First-principles data

HSE gives Ba5S4Se in No. 12 a heat of formation of -2.31 eV/atom.

r2SCAN+rVV10 gives TiZr5N6 in No. 164 a density of electronic states g(E) within roughly 0.4 eV on either side of the Fermi level of 0.345 states/eV per atom.

MACE-MPA-0 (machine-learned potential) predicts that KO3Cl phase II in R3m (remark: doubtful: it relaxed to a cell whose proportions differ from the given one's by over 8%) has an atomic volume of 18.9 Å3/atom. Experiment gives KO3Cl (P21/m) a volume of 17.05 Å³/atom (diffraction).

WC gives ZnBeTe2 in No. 115 (+0.75% uniaxial strain along [001]) an atomic volume of 24.9 Å3/atom.

TM predicts that Al2In2AsSb3 in No. 115 has a heat of formation of -0.07 eV/atom.

LDA (VWN) predicts that Nb2RuMo in C2/m has a density of electronic states g(E) within roughly 0.2 eV on either side of the Fermi level of 0.750 states/eV per atom and an average band velocity magnitude at EF of 5.234 10⁵ m/s.

PET-OMat-S (machine-learned potential) predicts that TaNi2Sn in Fm-3m (remark: without LO-TO splitting) has a highest phonon wavenumber at q = 0 (without LO–TO splitting) of 178 cm⁻¹.

GGA-PBEsol predicts that Ni6TiSi4 in No. 187 has an elastic constant C33 of 302.2 GPa, an elastic constant C44 of 99.74 GPa, a Voigt-Reuss-Hill Poisson ratio ν_VRH of 0.326, a longitudinal wave velocity of the polycrystalline aggregate of 6.852 km/s, a polycrystalline transverse sound velocity of 3.479 km/s and a Debye temperature from elastic constants of 511.9 K.

GGA-PBEsol predicts that PdNi2S4 in No. 65 (at 12 GPa) has a density of electronic states g(E) within roughly 0.2 eV on either side of the Fermi level of 0.551 states/eV per atom.

GGA-PBEsol gives Ba2Lu2O5 in P4/mmm (+3% biaxial strain in the (001) plane, other dimensions held) a softest optical mode frequency at q = 0 (negative if unstable) of -52.70 cm⁻¹, an ε∞ (isotropic average) of 4.382, a direction-averaged n(0) of 2.093 and a double refraction (ne − no) of 0.034.

r²SCAN predicts that Ru4Mo3W in No. 187 has a computed electronic band gap of 0.00 eV.

AM05 predicts that stannite CZTS (+1.5% uniaxial strain along [100]) (remark: doubtful: the gap is so narrow that the bands may be crossed or inverted) has a computed lowest direct band-gap energy E_dir of 0.052 eV.

DD-r2SCANH predicts that CaSrBaSeO6 in No. 216 has a computed electronic band gap of 5.74 eV.

WC gives NaCl-type aluminum arsenide an atomic volume of 18.2 Å3/atom. In the lab, AlAs (F-43m) shows a volume of 22.67 Å³/atom (diffraction).

rVV10 predicts that In2C3N6 in C2/m (on the lattice of Y2C3N6) has a computed lowest direct band-gap energy E_dir of 0.614 eV.

HSE12s+SOC predicts that Pb3Se4 in No. 12 has a computed electronic band gap of 0.00 eV.

GGA-PBEsol predicts that BeMgGe2As4 in No. 82 has an atomic volume of 22.1 Å3/atom.

DD-r2SCANH predicts that Tl2SCl6 in No. 225 has a computed electronic band gap of 3.23 eV.

r²SCAN predicts that RhBaGe3 in No. 107 has a density ρ of 7.167 g/cm³, an average nearest-neighbor distance ⟨dNN⟩ of 2.673 Å, a unit-cell parameter a of 4.540 Å, a unit cell dimension c of 10.30 Å and an average nearest-neighbor distance at the 5-coordinate Rh site of 2.503 Å. Measurements on it find a = 4.524, c = 10.274 Å.

rVV10 gives tin diselenide in No. 166 an atomic volume of 27.6 Å3/atom. As measured, SnSe2 (P-3m1) has a volume of 25.64 Å³/atom (diffraction).

MACE-MPA-0 (machine-learned potential) predicts that Ni2PtSi2 in No. 127 (remark: without LO-TO splitting) has a highest phonon wavenumber at q = 0 (without LO–TO splitting) of 350 cm⁻¹.

GGA-PBEsol gives Ca6SeS5 in No. 189 a Debye temperature from elastic constants of 418.8 K.

DFT-LDA predicts that AuZr4Ge in No. 97 has a computed electronic band gap of 0.00 eV.

HSE predicts that AlCo3V2 in No. 123 has a polycrystalline transverse sound velocity of 3.602 km/s and a Debye temperature from elastic constants of 519.7 K.

GGA-PBEsol gives SnGeSi6 in No. 156 a softest optical mode frequency at q = 0 (negative if unstable) of 51.80 cm⁻¹.

PET-OMat-S (machine-learned potential) predicts that Al2Zn2Gd in No. 139 has an elastic constant C44 of 62.38 GPa, a Voigt-Reuss-Hill Poisson ratio ν_VRH of 0.233, a longitudinal wave velocity of the polycrystalline aggregate of 4.854 km/s, a polycrystalline transverse sound velocity of 2.864 km/s and a Debye temperature from elastic constants of 355.3 K.

GGA-PBEsol gives Ca2Cu3Ga in Cm (remark: without LO-TO splitting) a highest phonon wavenumber at q = 0 (without LO–TO splitting) of 219 cm⁻¹.

r²SCAN gives Bi5In2Ga3 in No. 119 (+2.4% biaxial strain in the (100) plane) an atomic volume of 35.7 Å3/atom.

DFT-LDA gives half-Heusler PdTiGe (-1.5% biaxial strain in the (110) plane) a strain-induced change in total energy of 6.941 meV per atom and an avg. in-plane stress (+ = tension) of -4.312 GPa.

optB88-vdW gives indium monosulfide in No. 225 a heat of formation of -0.58 eV/atom. As measured, InS (Pnnm) has a formation enthalpy of -138.1 kJ/mol (298.15 K).

PET-MAD-S 1.6 (machine-learned potential) gives AlNbTiN in No. 187 a softest optical mode frequency at q = 0 (negative if unstable) of 90.82 cm⁻¹.

r²SCAN gives CuNa2CsO2 in No. 139 an atomic volume of 17.6 Å3/atom.